Calculated properties

Task: estimate the PBE result for RuHfSr₂O₆ (P4/mcc, No. 124) (ε_biax = +1.2% in the (001) plane).
Answer: unit cell dimension a 5.752 Å, cell length c 8.110 Å, crystallographic density Dx 6.818 g/cm3, mean NN distance 2.155 Å, shortest Ru nearest-neighbour distance 2.025 Å and largest Ru–ligand distance in the first coordination shell 2.028 Å

Q: What does PET-MAD-S 1.6 (machine-learned potential) give for AlTa₅C₆ (Pmmm, No. 47)?
A: The frequency of the lowest Γ-point optical mode (negative values denote imaginary frequencies) is 88.28 1/cm.

Task: estimate the HSE06@PBE result for InGaS2 (Pm).
Answer: calculated minimum vertical band gap 1.803 eV

Q: What does PBEsol give for sinoite (Si₂N₂O) (ε_biax = -2.4% in the (001) plane)?
A: The strain energy is 13.40 meV atom⁻¹ and the mean biaxial stress (tension positive) is -6.952 GPa.

Task: estimate the SevenNet-l3i5 (machine-learned potential) result for GaSi₂VO₈ (I4̄m2, No. 119).
Answer: frequency of the lowest Γ-point optical mode (negative values denote imaginary frequencies) 70.24 1/cm

Task: estimate the SevenNet-l3i5 (machine-learned potential) result for HgCdSeTe (P3m1, No. 156).
Answer: atomic volume 33.6 A^3/atom

Q: What does LAK give for a sheet of PtSe2?
A: The valence band maximum below the vacuum level is 6.02 eV.

Q: What does MACE-MPA-0 (machine-learned potential) give for Mg₄PbSeTe₄ (R3m, No. 160) (remark: without LO-TO splitting)?
A: The highest optical phonon frequency at Γ is 262 1/cm.

Q: What does PBE give for CuRh₃WTa (R3m, No. 160)?
A: The N(E) within ~0.2 eV of EF is 1.053 states/eV per atom.

Task: estimate the PBEsol result for AgSrAs (P42/mmc).
Answer: atomic volume 30.9 A^3/atom
Experiment gives AgSrAs (P63/mmc) a volume of 24.55 Å³/atom (diffraction).

Task: estimate the PET-OMat-S (machine-learned potential) result for Cd7HgSe8 (P3m1).
Answer: ΔEf -0.57 eV/atom

Task: estimate the PBEsol result for AlGaLi₂O₄ (Pc, No. 7) (+3% equibiaxial strain in (001), other strain components zero).
Answer: strain energy 10.49 meV atom⁻¹ and mean biaxial stress (tension positive) 5.483 GPa

Task: estimate the HSE06@PBE result for Nb₃Ca₂RbO₁₀ (P4/mmm, No. 123).
Answer: calculated minimum vertical band gap 4.051 eV

Task: estimate the PET-OMAD-S (machine-learned potential) result for rocksalt LiH (ε_biax = -2% in the (001) plane).
Answer: atomic volume 7.5 A^3/atom
As measured, unstrained LiH (Fm-3m) has a volume of 8.16 Å³/atom (diffraction).

Q: What does LDA give for TiVSi (F4̄3m, No. 216)?
A: The total magnetic moment per atom is 0.99 μB per atom.

Task: estimate the LDA result for a nanosheet of Mn₂PAsS₆ (remark: doubtful: it includes the strain energy of another functional's geometry).
Answer: ΔEf -0.37 eV/atom